Calculated properties

Calculations on NaLaHf2O6 (space group R3) with r²SCAN yield a computed band-gap energy of 4.7 eV.
Calculations on TiMo₂SiC₄ (space group #156) with SevenNet-l3i5 (machine-learned potential) (remark: doubtful: it relaxed to a cell whose proportions differ from the given one's by over 8%) yield a stiffness matrix element C11 of 263.3 GPa, a stiffness matrix element C12 of 155.6 GPa, a stiffness matrix element C13 of 167.2 GPa, a stiffness matrix element C33 of 268.9 GPa and a stiffness matrix element C44 of -17.19 GPa.
Calculations on PtAu₅ (space group #65) (under biaxial strain of -2.4% in the (100) plane) with rMS-RPBEl yield a V/N of 16 A^3/atom.
With B3LYP, we obtain for SnZn4Se5 (space group I-4) a computed band-gap energy of 2.5 eV.
With PBEsol, we obtain for PbRuTeO₆ (space group #149) (under biaxial strain of +1% in the (0001) plane) a magnetic moment per atom of 0.2 μB per atom.
With DD-RSH-CAM, we obtain for N₂SeS₂O₂ (space group #15) (under an applied pressure of 0.5 GPa) a computed min. direct gap of 3.291 eV.
With vdW-DF3-opt2, we obtain for ScPd₅S (space group #123) (remark: doubtful: the average over energy may be far from the value at the Fermi level itself, and can even change the other way) a DOS within ~0.2 eV of E_F of 0.484 states/eV per atom.
With PBEsol, we obtain for Ba₂NiAuAs₂ (space group #187) a ΔE_f of -0.8 eV atom⁻¹.
Calculations on ordered MgSe₀.₂Te₀.₈ (space group #119) with r²SCAN yield a density of 3.671 g/cc, an average nearest-neighbor distance of 2.739 angstrom, a lattice parameter a of 4.510 angstrom, a c-axis length of 31.62 angstrom and a ⟨d⟩ from the Se site to its 4 NNs of 2.625 angstrom.
With HSE06, we obtain for Ga₂Al₃P₂Sb₃ (space group #160) an average electron effective mass of 0.20 m0.
Calculations on InBPSb (space group #160) (-0.5% strain applied along the [0001] axis) with B1WC yield a computed band-gap energy of 1.2 eV.
With rVV10, we obtain for BeHg3S4 (space group I-42m) (remark: doubtful: the gap is so narrow that the bands may be inverted) an average electron effective mass of 0.04 m0.
With vdW-DF3-opt2, we obtain for MgAl2Se4 (space group I-4) an average electron effective mass of 0.21 m0.
Calculations on ZrTiPt (space group #74) with revTPSS (remark: doubtful: it includes the strain energy of another functional's geometry) yield a ΔE_f of -0.8 eV atom⁻¹.
Calculations on β-AgMgSb (space group P4/nmm) with WC yield a DOS within ~0.4 eV of E_F of 0.350 states/eV per atom.
Calculations on WIr3O8 (space group R-3) with PBEsol yield a ΔE_f of -1.1 eV atom⁻¹.
Calculations on AcScTeO₆ (space group #149) (-1% strain applied along the [0001] axis) with revTPSS yield an E_strain of 0.633 meV/atom and a σ (uniaxial, tension positive) of -1.048 GPa.
Calculations on Mg2SeTe (space group R-3m) with PET-OMAD-S (machine-learned potential) yield a B_0 of 54 GPa.
With HSE06, we obtain for Be₂Ge₂P₃Bi (space group #5) a ΔE_f of -0.1 eV atom⁻¹.
Calculations on CsInBr₂ (space group #166) (under biaxial strain of +1.5% in the (0001) plane) with PBEsol yield a lowest optical phonon frequency at Γ (imaginary shown as negative) of 31.11 cm^-1, a direction-averaged optical dielectric constant of 3.789, a n_∞ (orientational average) of 1.946 and a Δn (n_e − n_o) of -0.117.
In the lab, Ba3SnO (Pm-3m) shows a = 5.448 Å (diffraction). With r²SCAN, we obtain for cubic antiperovskite Ba₃SnO a density of 5.549 g/cc, an average nearest-neighbor distance of 2.961 angstrom, a lattice parameter a of 5.469 angstrom and a ⟨d⟩ from the Ba site to its 2 NNs of 2.735 angstrom.
Calculations on Ba₂SrBi₂ (space group #164) with PET-OMat-S+D3(BJ) (machine-learned potential) yield a B_0 of 25 GPa.
Calculations on ZrRuTe (space group #216) (+2.4% strain applied along the [111] axis) with LDA yield a V/N of 20 A^3/atom.
With HSE06, we obtain for Ca₂HfZrSb₄ (space group #10) a V/N of 28 A^3/atom.